Y5GaN6 [P2/m]
functional: r²SCAN
cell volume per atom: 14 Å3/atom

CdMgS₄Zn₂ [P4̄2m, no. 111], (001)-plane biaxial strain: +2%
functional: r²SCAN
cell volume per atom: 22 Å3/atom

TaNbAu2 [P4/mmm]
functional: GGA-PBEsol
cell volume per atom: 17 Å3/atom

Pb₃Pt₂Se₂Te₃ [R3m, no. 160]
functional: r²SCAN+rVV10
cell volume per atom: 26 Å3/atom

rocksalt CdSe, external pressure of 0.5 GPa
functional: LDA
cell volume per atom: 21 Å3/atom
experiment: CdSe (P63mc) at ambient pressure: volume = 28.05 Å³/atom (diffraction)

BiCuSn [P6₃mc, no. 186], external pressure of 4 GPa
functional: HSE
remark: doubtful: it relaxed to a cell whose proportions differ from the given one's by over 8%
cell volume per atom: 23 Å3/atom

Si₄TaTi [C2/m, no. 12]
functional: r²SCAN
cell volume per atom: 14 Å3/atom

Li₂Rb₂Te₄Zr [C222, no. 21]
functional: GGA-PBEsol
cell volume per atom: 35 Å3/atom

AlGa₃N₂P₂ [P3m1, no. 156]
functional: r²SCAN
cell volume per atom: 15 Å3/atom

RuPdAl2 [Fm-3m]
functional: GGA-PBEsol
cell volume per atom: 13 Å3/atom

hexagonal BMg₃N₃, (0001)-plane biaxial strain: +1.5%
functional: rVV10
cell volume per atom: 13 Å3/atom
experiment: unstrained BMg3N3 (P63/mmc): volume = 12.46 Å³/atom (diffraction)

MoS₃SeW [P3m1, no. 156], external pressure of 2 GPa
functional: rev-vdW-DF2
cell volume per atom: 18 Å3/atom